Calculated properties

Compound & Symmetry & System & Method & Remark & Result & experiment \\
\hline
NiPt5 intermetallic & Cmmm & - & DFT (r2SCAN) & - & cell volume per atom 14.7 Å³ per atom & - \\
Sr2Zr7O16 (strontium zirconium oxide) & R-3 & - & DFT (r2SCAN) & - & self-trapped hole (STH) binding energy 0.61 eV; self-trapped hole (STH) level above E_v 1.77 eV & - \\
Ba3AlP3 (barium aluminum phosphide) & Cmce & - & DFT (r2SCAN) & - & bulk modulus B 43 GPa & - \\
YAgGa intermetallic & C2/m & - & DFT (r2SCAN) & - & total magnetic moment per atom 0.00 μB per atom & - \\
V3Cr2B6 (vanadium chromium boride) & Cmmm & - & DFT (r2SCAN) & - & shear modulus 243 GPa; E 575 GPa & - \\
Mo12NiSi3 (molybdenum nickel silicide) & Fm-3 & - & DFT (r2SCAN) & - & shear modulus 139 GPa; E 354 GPa & - \\
N-Nb2O5 & C2/m & - & hybrid DFT (HSE06) & - & total magnetic moment per atom 0.00 μB per atom & - \\
CsScO2 & Fd-3m & - & DFT (r2SCAN) & - & total magnetic moment per atom 0.00 μB per atom & - \\
ordered CdSe0.5S0.5 & I-42d & - & r2SCAN+rVV10 & - & total magnetic moment per atom 0.00 μB per atom & - \\
Fe7Al intermetallic & Im-3m & - & DFT (r2SCAN) & - & bulk modulus B 173 GPa & - \\
Sc3Rh2Ga9 intermetallic & Immm & - & DFT (r2SCAN) & - & ρ 7.02 g/cm^3; E_compound − E_competing phases 20 meV atom⁻¹; cohesive energy per atom 4.13 eV per atom; electronic DOS g(E_F) 0.31 per eV per atom & - \\
Hf3Zr2Si4 (hafnium zirconium silicide) & P41212 & - & r2SCAN, Reuss's bound at 300 K & - & r2SCAN Reuss-averaged bulk modulus at 300 K 144.2 GPa & - \\
CdSc2O4 (cadmium scandium oxide) & Fd-3m & - & an optimally tuned hybrid with spin-orbit coupling & - & calculated E_g 5.21 eV & - \\
MgMnZr2O6 (magnesium manganese zirconium oxide) & R3 & - & Meep, on r2SCAN with the gap of HSE06 & - & wire grid polarizer contrast ratio at 248 nm 3.5 dB; wire-grid transmittance T at λ = 248 nm 87 % & - \\
Li2NiW2O8 (lithium nickel tungsten oxide) & P-1 & - & HSE06, on the structure from r2SCAN+U, of the electrons alone, at long wavelengths & - & Δn 0.100; index of refraction 2.045 & - \\
Y4PtAl intermetallic & F-43m & - & DFT (r2SCAN) & - & bulk modulus B 67 GPa & - \\
TiNb4Mo3 intermetallic & P4/mmm & (203) surface & DFT (r2SCAN) & - & workfunction 3.75 eV & - \\
PbSnS2 (lead tin sulfide) & P21/m & temperature: 600, bands: hse06, carriers: holes, doping: 19 & phonons at Γ and the response to a field (r2SCAN+rVV10) & - & ε_static as supplied to AMSET 32.3; effective polar phonon frequency in energy units 30 meV & - \\
Co3Ni13 intermetallic & Amm2 & - & r2SCAN+rVV10 & - & site magnetic moment (max.) 2.03 μB; saturation magnetization 1.05 T; abs((N_↑ − N_↓)/(N_↑ + N_↓)) at E_F 79 %; ferromagnetic stabilization energy relative to the lowest competing magnetic order 60 meV per magnetic atom & - \\
Ge4As2Te7 & R-3m & - & r2SCAN+D4 & - & ρ 6.27 g/cm^3; E_compound − E_competing phases 47 meV atom⁻¹ & density 6.3 g/cm³ (trigonal, X-ray density) \\
Ruddlesden-Popper Ba2PbO4 & I4/mmm & - & AMSET without the carriers' screening of phonons (r2SCAN's bands fitted to HSE06's, with spin-orbit coupling) & - & electron mobility at 900 K (AMSET) 6 cm²/(V s); AMSET power factor at 900 K and optimal electron doping 2.0 μW/(cm K²); Seebeck coefficient calculated with AMSET at 900 K and an electron concentration of 10¹⁹ cm⁻³ -326 uV/K; maximum figure of merit zT under electron doping at 900 K using an assumed lattice thermal conductivity 0.15; AMSET electron mobility along the second-best axis at 900 K 6 cm²/(V s); inverse electron lifetime due to polar phonons in the impurity-free crystal at 900 K 597.2 per ps & - \\
L10 MnAl(201) slab & - & - & DFT (r2SCAN) & - & workfunction 4.28 eV & - \\
BiInO3 & Pna21 & - & AMSET without the carriers' screening of phonons (r2SCAN's bands fitted to HSE06's, with spin-orbit coupling) & - & Fröhlich scattering fraction for holes in the impurity-free crystal at 600 K 91 %; ratio of the maximum p-type power factor along the best axis to the worst-axis power factor at the same carrier concentration (AMSET, 600 K) 1.4; AMSET best-axis power factor S²σ at optimal hole doping at 600 K 3.4 μW/(cm K²); electrical conductivity σ computed with AMSET for 10¹⁹ cm⁻³ hole doping at 600 K 1 S/cm; μ_p from AMSET at 600 K and 10¹⁹ holes/cm³ 0.0 cm²/(V s) & - \\
Ni3RhZn4 intermetallic & Pmmm & - & linear response in r2SCAN & - & λ 0.10 & - \\
zircon-type GdVO4 & - & - & r2SCAN+U & without scattering by spins & BTE-calculated LTC along the a axis at 300 K using r2SCAN+U 7.47 W/m·K; b-axis lattice thermal conductivity κ_l at T = 300 K from Boltzmann transport theory at the r²SCAN+U level 7.47 W/m·K; lattice thermal conductivity along the c axis at 300 K (BTE, r2SCAN+U) 9.17 W/m·K; largest principal value of the r2SCAN+U BTE lattice thermal conductivity tensor at 300 K 9.17 W/m·K; average κ_L at 300 K without isotope scattering (r2SCAN+U, phonon BTE) 8.08 W/m·K & thermal conductivity 8.5 W/(m K) (in the basal plane, 295 K, quasi-one-dimensional flash method), thermal conductivity 12.3 W/(m K) (along c, 300 K, steady-state longitudinal heat flow) \\
MnFe2Co4Ge (manganese iron cobalt germanide) & I4/mmm & (001) surface & DFT (r2SCAN) & - & E_surf 2.20 J/m2 & - \\
La2Cu2Tl intermetallic & Cmmm & - & DFT (PBEsol) & - & total magnetic moment per atom 0.00 μB per atom & - \\
HfRuGe & P-62m & (11-21) surface & DFT (r2SCAN) & - & E_surf 1.82 J/m2 & - \\
CaB2C6(010) slab & Fmm2 & - & DFT (r2SCAN) & may be polar & E_surf 1.09 J/m2 & - \\
Al4SnSb2Se(100) slab & I-42m & - & r2SCAN+rVV10 & - & E_surf 0.79 J/m2 & - \\
W3Se5S & C2/m & temperature: 300, bands: hse06, carriers: holes, doping: 19 & AMSET without the carriers' screening of phonons (r2SCAN's bands fitted to HSE06's, with spin-orbit coupling) & - & Fröhlich scattering fraction for holes in the impurity-free crystal at 300 K 34 %; intrinsic hole–polar-phonon scattering rate at 300 K 1.2 per ps; p-type Seebeck coefficient S (10¹⁹ cm⁻³, 300 K, AMSET) 304 uV/K & - \\
Rh2ZrSi (rhodium zirconium silicide) & Pnma & (101) surface & DFT (r2SCAN) & - & E_surf 2.07 J/m2 & - \\